Calculations on cinnabar mercury(II) telluride [P3121, no. 152] with r2SCAN+D4 yield a V/N of 31.5 Å³/atom. As measured, HgTe (F-43m) has a volume of 33.50 Å³/atom (diffraction).
Calculations on MnB [Cmcm] with PET-OMat-S (machine-learned potential) yield a V/N of 8.3 Å³/atom. As measured, MnB (Pnma) has a volume of 8.58 Å³/atom (diffraction).
Calculations on LaNdBi2 [R-3m, no. 166] (-3% biaxial strain parallel to (0001)) with PET-OMat-S (machine-learned potential) yield a V/N of 34.8 Å³/atom.
With MACE-MPA-0 (machine-learned potential), we obtain for wurtzite gallium monophosphide [P63mc, no. 186] a V/N of 21.0 Å³/atom. Experimentally, GaP (F-43m) has a volume of 20.24 Å³/atom (diffraction).
With GGA-PBE, we obtain for MnZnPI [Cm, no. 8] (+0.75% biaxial strain parallel to (010)) a V/N of 26.8 Å³/atom.
With GGA-PBE, we obtain for Ba4CaO5 [I4/mmm, no. 139] (+1.6% biaxial strain parallel to (100)) a V/N of 21.3 Å³/atom.
With ADP (force field), we obtain for body-centered cubic elemental tantalum (at 10 gigapascals) a V/N of 17.2 Å³/atom. Experimentally, Ta (Im-3m) at ambient pressure has a volume of 18.06 Å³/atom (diffraction).
With PET-OMAD-S (machine-learned potential), we obtain for WMoN2 [P3m1, no. 156] a V/N of 9.9 Å³/atom.
Calculations on ReSTe [P-6m2, no. 187] with PBE+D3(BJ) yield a V/N of 20.1 Å³/atom. In experiments on ReSTe (F-43m), the volume is 21.19 Å³/atom (diffraction).
With PET-OMat-S (machine-learned potential), we obtain for Rb2AgMnF6 [Fm-3m, no. 225] (+1.6% axial strain in the [111] direction) a V/N of 16.9 Å³/atom.
With LDA, we obtain for Sc6InN7 [Immm, no. 71] (at 12 gigapascals) a V/N of 10.6 Å³/atom.
With EAM (force field), we obtain for Fe2Co2PtNi7 [Pmm2, no. 25] (+1.5% biaxial strain parallel to (001)) a V/N of 11.3 Å³/atom.
Calculations on In3GaP2As2 [Cm] (+1.6% biaxial strain in the (010) plane) with GGA-PBE yield a V/N of 27.1 Å³/atom.
With PET-OMat-S (machine-learned potential), we obtain for ZrTa [P-3m1, no. 164] a V/N of 20.7 Å³/atom.
Calculations on hexagonal close-packed elemental rhodium (+0.8% axial strain in the [11-20] direction) with GGA-PBEsol yield a V/N of 13.7 Å³/atom. In the lab, unstrained Rh (Fm-3m) shows a volume of 13.75 Å³/atom (diffraction).
Calculations on β-tin elemental silicon [I41/amd, no. 141] with GGA-PBEsol yield a V/N of 15.0 Å³/atom. As measured, Si (Fd-3m) has a volume of 20.02 Å³/atom (300 K, diffraction).
With GGA-PBEsol, we obtain for Ni6In2BiSb [Pmm2, no. 25] (-0.5% biaxial strain parallel to (100)) a V/N of 15.5 Å³/atom.
Calculations on LiAg2Cd [Fm-3m, no. 225] with GGA-PBE yield a V/N of 18.1 Å³/atom.
With GFN1-xTB (tight binding), we obtain for HfTi3S8 [P-4m2, no. 115] a V/N of 17.8 Å³/atom.
Calculations on hcp zinc metal [P63/mmc, no. 194] (at 15 gigapascals) with PET-OMat-S (machine-learned potential) yield a V/N of 12.9 Å³/atom. In the lab, Zn (P63/mmc) at ambient pressure shows a volume of 15.21 Å³/atom (diffraction).
Calculations on Ge3Si5 [Cm, no. 8] (at 4 gigapascals) with LDA yield a V/N of 19.8 Å³/atom.
Calculations on CdHg2Se3 [Imm2, no. 44] with GGA-PBEsol yield a V/N of 28.8 Å³/atom.
Calculations on rock-salt PbSe [Fm-3m] with LDA yield a V/N of 27.4 Å³/atom. In the lab, it shows a volume of 28.71 Å³/atom (diffraction).
With GGA-PBE, we obtain for yttrium orthotantalate [P-4m2, no. 115] (at 12 gigapascals) a V/N of 10.9 Å³/atom. Measurements on YTaO4 (P2/c) at ambient pressure find a volume of 12.25 Å³/atom (diffraction).
Calculations on Cd4Sb2O [I4/mmm, no. 139] with r²SCAN yield a V/N of 23.0 Å³/atom.
Calculations on TiCr6Ge6 [P6/mmm, no. 191] with GGA-PBE yield a V/N of 13.8 Å³/atom.
With revPBE, we obtain for TlAlAs2 [P4/mmm, no. 123] (at 1.5 gigapascals) a V/N of 23.2 Å³/atom.
Calculations on ditungsten nitride [P-31m, no. 162] (-2% biaxial strain parallel to (0001)) with GGA-PBE yield a V/N of 12.4 Å³/atom.
With PET-MAD-S 1.6 (machine-learned potential), we obtain for Zn2SSe [P-4m2, no. 115] a V/N of 21.1 Å³/atom.
Calculations on IrCuAl2 [P4/mmm, no. 123] (at 4 gigapascals) with LAK yield a V/N of 13.1 Å³/atom.
With GGA-PBEsol, we obtain for Al2SbP [Ima2] a V/N of 24.6 Å³/atom.
With GGA-PBEsol, we obtain for anatase titanium(IV) oxide [I41/amd, no. 141] (+3% biaxial strain parallel to (100)) a V/N of 11.7 Å³/atom. Experiment gives unstrained TiO2 (I41/amd) a volume of 11.36 Å³/atom (diffraction).